{"compound": "tetragonal GaRh2Ta", "space_group": "I4/mmm", "method": "r²SCAN", "density [g cm⁻³]": 12.92, "mean nearest-neighbor separation [Å]": 2.711, "unit-cell parameter a [Å]": 4.005, "unit-cell parameter c [Å]": 7.312, "average Ta-site bond length (12 nearest neighbors) [Å]": 2.752}
{"compound": "zinc-blende CdTe", "space_group": "F-43m", "system": "+3% uniaxial strain along [110]", "experiment": "unstrained CdTe (F-43m): density 5.85 g/cm³ (polycrystal, hot-pressed)", "method": "r²SCAN", "density [g cm⁻³]": 5.604, "mean nearest-neighbor separation [Å]": 2.842, "distance from cadmium to the closest atom in its first coordination shell [Å]": 2.842, "longest Cd bond length in the first coordination shell [Å]": 2.857, "average Poisson strain [%]": -1.028}
{"compound": "Zr4P2SeS3", "space_group": "Pm", "method": "r²SCAN+D3(BJ)", "density [g cm⁻³]": 4.717, "mean nearest-neighbor separation [Å]": 2.588, "unit-cell parameter a [Å]": 6.383, "b lattice parameter [Å]": 3.688, "unit-cell parameter c [Å]": 9.248, "∠(a, c) of the conventional cell [°]": 103.3}
{"compound": "tetragonal ordered LiIn0.5Ga0.5Se2", "space_group": "I-4", "method": "HSE06", "density [g cm⁻³]": 4.294, "mean nearest-neighbor separation [Å]": 2.475, "unit-cell parameter a [Å]": 5.930, "unit-cell parameter c [Å]": 11.31, "average Se-site bond length (4 nearest neighbors) [Å]": 2.531}
{"compound": "orthorhombic ordered CdSe0.75Te0.25", "space_group": "Pmmm", "method": "r²SCAN", "density [g cm⁻³]": 6.957, "mean nearest-neighbor separation [Å]": 2.848, "unit-cell parameter a [Å]": 4.080, "b lattice parameter [Å]": 5.801, "unit-cell parameter c [Å]": 8.211, "average Cd-site bond length (6 nearest neighbors) [Å]": 2.897}
{"compound": "Ti4PtZn", "space_group": "Cmmm", "method": "r²SCAN", "density [g cm⁻³]": 7.849, "mean nearest-neighbor separation [Å]": 2.728, "unit-cell parameter a [Å]": 4.386, "b lattice parameter [Å]": 9.900, "unit-cell parameter c [Å]": 4.404, "average Ti-site bond length (12 nearest neighbors) [Å]": 2.874}
{"compound": "Sr4TeSe3", "space_group": "R-3m", "method": "r²SCAN", "density [g cm⁻³]": 4.569, "mean nearest-neighbor separation [Å]": 3.174, "unit-cell parameter a [Å]": 4.508, "unit-cell parameter c [Å]": 44.29, "average Te-site bond length (6 nearest neighbors) [Å]": 3.294}
{"compound": "Si5Sn", "space_group": "I-4m2", "method": "r²SCAN", "density [g cm⁻³]": 3.223, "mean nearest-neighbor separation [Å]": 2.408, "unit-cell parameter a [Å]": 3.969, "unit-cell parameter c [Å]": 16.95, "average Sn-site bond length (4 nearest neighbors) [Å]": 2.549}
{"compound": "rhombohedral In4N3Sb", "space_group": "R3m", "method": "r²SCAN", "density [g cm⁻³]": 6.494, "mean nearest-neighbor separation [Å]": 2.244, "unit-cell parameter a [Å]": 3.471, "unit-cell parameter c [Å]": 45.81, "average N-site bond length (4 nearest neighbors) [Å]": 2.153}
{"compound": "tetragonal TiPbO3", "system": "under biaxial strain of +2% in the (100) plane", "experiment": "unstrained TiPbO3 (tetragonal, P4mm): density 7.999 g/cm³ (single crystal)", "method": "r²SCAN", "density [g cm⁻³]": 7.413, "mean nearest-neighbor separation [Å]": 1.981, "distance from oxygen to the closest atom in its first coordination shell [Å]": 1.734, "longest O bond length in the first coordination shell [Å]": 2.013, "out-of-plane strain normal to (100) [%]": -1.466}
{"compound": "orthorhombic ordered Al0.75Ga0.25P0.75As0.25", "space_group": "Pmm2", "method": "r²SCAN", "density [g cm⁻³]": 3.142, "mean nearest-neighbor separation [Å]": 2.379, "unit-cell parameter a [Å]": 3.905, "b lattice parameter [Å]": 7.811, "unit-cell parameter c [Å]": 5.519, "average Ga-site bond length (4 nearest neighbors) [Å]": 2.378}
{"compound": "cubic TaLaBa2O6", "space_group": "Fm-3m", "method": "r²SCAN", "density [g cm⁻³]": 6.973, "mean nearest-neighbor separation [Å]": 2.245, "unit-cell parameter a [Å]": 8.697, "average La-site bond length (6 nearest neighbors) [Å]": 2.357}
{"compound": "cubic RuNbTa2", "space_group": "Fm-3m", "method": "r²SCAN", "density [g cm⁻³]": 13.89, "mean nearest-neighbor separation [Å]": 2.784, "unit-cell parameter a [Å]": 6.429, "average Nb-site bond length (8 nearest neighbors) [Å]": 2.784}
{"compound": "tetragonal Ga3La2Sc", "space_group": "P4/mmm", "method": "PBEsol", "density [g cm⁻³]": 6.412, "mean nearest-neighbor separation [Å]": 3.038, "unit-cell parameter a [Å]": 3.546, "unit-cell parameter c [Å]": 10.96, "average Sc-site bond length (14 nearest neighbors) [Å]": 3.168}
{"compound": "antifluorite Li2O", "system": "under biaxial strain of -3% in the (110) plane", "experiment": "unstrained Li2O (Fm-3m): density 2.013 g/cm³ (given as specific gravity)", "method": "PBEsol", "density [g cm⁻³]": 2.157, "mean nearest-neighbor separation [Å]": 1.929, "distance from oxygen to the closest atom in its first coordination shell [Å]": 1.929, "longest O bond length in the first coordination shell [Å]": 1.982, "out-of-plane strain normal to (110) [%]": 1.423}
{"compound": "monoclinic Bi3Cs3SeS5", "space_group": "Cm", "method": "r²SCAN", "density [g cm⁻³]": 5.585, "mean nearest-neighbor separation [Å]": 3.010, "unit-cell parameter a [Å]": 7.274, "b lattice parameter [Å]": 12.60, "unit-cell parameter c [Å]": 8.558, "∠(a, c) of the conventional cell [°]": 106.5}
{"compound": "Ta3Mo3Pt2", "space_group": "R32", "method": "PBEsol", "density [g cm⁻³]": 15.76, "mean nearest-neighbor separation [Å]": 2.591, "unit-cell parameter a [Å]": 7.127, "unit-cell parameter c [Å]": 8.772, "average distance d_avg from Mo to the 14 nearest atoms [Å]": 2.932, "average distance d_avg from Ta to the 14 nearest atoms [Å]": 2.937}
{"compound": "tetragonal TiSb2", "space_group": "I4/mmm", "method": "r²SCAN", "density [g cm⁻³]": 7.557, "mean nearest-neighbor separation [Å]": 2.945, "unit-cell parameter a [Å]": 3.664, "unit-cell parameter c [Å]": 9.537, "average Ti-site bond length (10 nearest neighbors) [Å]": 3.042}
{"compound": "triclinic GaInCaTe2S2", "space_group": "P1", "method": "r²SCAN", "density [g cm⁻³]": 4.266, "mean nearest-neighbor separation [Å]": 2.478, "unit-cell parameter a [Å]": 6.403, "b lattice parameter [Å]": 6.587, "unit-cell parameter c [Å]": 6.762, "average Ca-site bond length (4 nearest neighbors) [Å]": 3.036}
{"compound": "tetragonal Sc4In3YTe4", "space_group": "I4mm", "method": "r²SCAN", "density [g cm⁻³]": 5.557, "mean nearest-neighbor separation [Å]": 3.055, "unit-cell parameter a [Å]": 6.376, "unit-cell parameter c [Å]": 16.52, "average distance d_avg from Y to the 5 nearest atoms [Å]": 3.361, "average distance d_avg from In to the 5 nearest atoms [Å]": 3.342}
{"compound": "monoclinic PdCaBr5", "space_group": "C2/c", "method": "r²SCAN", "density [g cm⁻³]": 4.253, "mean nearest-neighbor separation [Å]": 2.573, "unit-cell parameter a [Å]": 9.529, "b lattice parameter [Å]": 9.814, "unit-cell parameter c [Å]": 9.751, "∠(a, c) of the conventional cell [°]": 110.8}
{"compound": "trigonal MgBa2S3", "space_group": "P-3m1", "method": "r²SCAN", "density [g cm⁻³]": 4.004, "mean nearest-neighbor separation [Å]": 2.964, "unit-cell parameter a [Å]": 4.245, "unit-cell parameter c [Å]": 10.50, "average Ba-site bond length (6 nearest neighbors) [Å]": 3.135}
{"compound": "monoclinic ordered Ba1.25Sr0.75Au", "space_group": "Cm", "method": "r²SCAN", "density [g cm⁻³]": 5.064, "mean nearest-neighbor separation [Å]": 3.186, "unit-cell parameter a [Å]": 16.20, "b lattice parameter [Å]": 9.358, "unit-cell parameter c [Å]": 7.513, "∠(a, c) of the conventional cell [°]": 90.12}
{"compound": "triclinic PbSnCl2I2", "space_group": "P-1", "method": "r²SCAN+rVV10", "density [g cm⁻³]": 5.157, "mean nearest-neighbor separation [Å]": 2.855, "unit-cell parameter a [Å]": 6.279, "b lattice parameter [Å]": 8.899, "unit-cell parameter c [Å]": 9.260, "average distance d_avg from Pb to the 7 nearest atoms [Å]": 3.189}
{"compound": "monoclinic TaGaSrS5", "space_group": "C2/c", "method": "r²SCAN", "density [g cm⁻³]": 4.418, "mean nearest-neighbor separation [Å]": 2.383, "unit-cell parameter a [Å]": 8.257, "b lattice parameter [Å]": 10.93, "unit-cell parameter c [Å]": 9.056, "∠(a, c) of the conventional cell [°]": 113.4}
{"compound": "tetragonal CdAgY4", "space_group": "P4/mmm", "method": "r²SCAN", "density [g cm⁻³]": 5.661, "mean nearest-neighbor separation [Å]": 3.187, "unit-cell parameter a [Å]": 3.612, "unit-cell parameter c [Å]": 12.95, "average Cd-site bond length (12 nearest neighbors) [Å]": 3.358}
{"compound": "monoclinic V2SrO6", "space_group": "C2/m", "method": "PBEsol", "density [g cm⁻³]": 3.218, "mean nearest-neighbor separation [Å]": 1.793, "unit-cell parameter a [Å]": 11.18, "b lattice parameter [Å]": 3.681, "unit-cell parameter c [Å]": 7.289, "∠(a, c) of the conventional cell [°]": 100.7}
{"compound": "orthorhombic ordered ZrMoAl0.75Ga0.25", "space_group": "Amm2", "method": "PBEsol", "density [g cm⁻³]": 7.036, "mean nearest-neighbor separation [Å]": 2.715, "unit-cell parameter a [Å]": 5.363, "b lattice parameter [Å]": 5.364, "unit-cell parameter c [Å]": 14.76, "average Mo-site bond length (8 nearest neighbors) [Å]": 2.696}
{"compound": "tetragonal IrZrBa", "space_group": "P4/nmm", "method": "r²SCAN", "density [g cm⁻³]": 8.189, "mean nearest-neighbor separation [Å]": 2.999, "unit-cell parameter a [Å]": 4.681, "unit-cell parameter c [Å]": 7.789, "average Ir-site bond length (4 nearest neighbors) [Å]": 2.685}
{"compound": "Ni3Sn-type La3Al", "space_group": "P63/mmc", "experiment": "density 5.971 g/cm³ (hexagonal, X-ray density), a = 7.25 Å (polycrystal, X-ray diffraction)", "method": "r²SCAN", "density [g cm⁻³]": 5.955, "mean nearest-neighbor separation [Å]": 3.290, "unit-cell parameter a [Å]": 7.250, "unit-cell parameter c [Å]": 5.436, "average La-site bond length (12 nearest neighbors) [Å]": 3.550}
{"compound": "Mg3PbSe4", "space_group": "I-42m", "method": "r²SCAN", "density [g cm⁻³]": 4.231, "mean nearest-neighbor separation [Å]": 2.626, "unit-cell parameter a [Å]": 6.208, "unit-cell parameter c [Å]": 12.14, "average Pb-site bond length (4 nearest neighbors) [Å]": 2.940}
{"compound": "tetragonal In2K3Cl5", "space_group": "I4/mmm", "method": "r²SCAN", "density [g cm⁻³]": 2.746, "mean nearest-neighbor separation [Å]": 3.154, "unit-cell parameter a [Å]": 4.476, "unit-cell parameter c [Å]": 31.64, "average Cl-site bond length (6 nearest neighbors) [Å]": 3.165}